{"formula": "orthorhombic PtSi", "sg": "Pnma", "xc": "DFT-r2SCAN", "unit-cell edge length a [Å]": 5.616, "b lattice parameter [Å]": 3.610, "unit-cell parameter c [Å]": 5.950, "expt.": "a = 5.61, b = 3.6, c = 5.95 Å (powder, X-ray diffraction, on the paper's own axes)"}
{"formula": "cubic BaSnO3", "sg": "Pm-3m", "xc": "r2SCANh", "unit-cell edge length a [Å]": 4.118, "expt.": "a = 4.117 Å (cubic)"}
{"formula": "skutterudite IrAs3", "xc": "vdW-DF-cx", "single-crystal elastic constant C33 [GPa]": 272, "single-crystal elastic constant C44 [GPa]": 83.2, "single-crystal elastic constant C66 [GPa]": 83.2}
{"formula": "sigma-Ta2Al", "sg": "P42/mnm", "xc": "rev-vdW-DF2", "unit-cell edge length a [Å]": 9.890, "unit-cell parameter c [Å]": 5.189, "expt.": "a = 9.828, c = 5.232 Å (Nb2Al type)"}
{"formula": "cubic perovskite TlMnCl3", "sg": "Pm-3m", "xc": "SCAN", "single-crystal elastic constant C33 [GPa]": 71.4, "single-crystal elastic constant C44 [GPa]": 18.4, "single-crystal elastic constant C66 [GPa]": 18.4}
{"formula": "BaMnF4", "sg": "Cmc21", "xc": "rVV10", "unit-cell edge length a [Å]": 4.283, "b lattice parameter [Å]": 15.060, "unit-cell parameter c [Å]": 5.954, "expt.": "a = 4.22 Å (on the paper's own axes)"}
{"formula": "2H-SnS2", "xc": "PET-OMat, harmonic, on a structure that the potential relaxed and DFT didn't", "remark": "without LO-TO splitting", "highest Γ-point phonon frequency [cm-1]": 341, "expt.": "highest zone-centre phonon = 339 cm⁻¹ (single crystal, room-temperature far-infrared reflectivity)"}
{"formula": "pyrochlore Y2Ti2O7", "xc": "PBE+D3", "maximum Gamma-point phonon wavenumber with the LO-TO correction [cm-1]": 768}
{"formula": "monoclinic Ga2S3", "sg": "Cc, No. 9", "xc": "r2SCAN-L", "theoretical lowest direct bandgap [eV]": 2.04, "expt.": "optical gap = 3.44 eV (α, monoclinic)"}
{"formula": "KI", "sg": "Fm-3m, No. 225", "case": "structure relaxed with r2SCAN+rVV10", "xc": "r2SCAN+rVV10 with independent particles and HSE06's gap, at 589 nm", "refraction index": 1.76, "birefringence": 0.000, "expt.": "refractive index = 1.6201 (at 10020 nm, 298 K)"}
{"formula": "weissbergite (TlSbS2)", "sg": "P-1, No. 2", "xc": "DFT (LDA)", "unit-cell edge length a [Å]": 5.937, "b lattice parameter [Å]": 6.178, "unit-cell parameter c [Å]": 11.528, "α [°]": 103.04, "∠(a, c) [°]": 96.06, "unit-cell parameter γ [°]": 105.14, "expt.": "a = 6.123, b = 6.293, c = 11.838 Å (on the paper's own axes)"}
{"formula": "MnP-type PdGe", "sg": "Pnma, No. 62", "xc": "BLYP", "V/N [Å3/atom]": 17.9, "expt.": "volume = 15.75 Å³/atom (diffraction)"}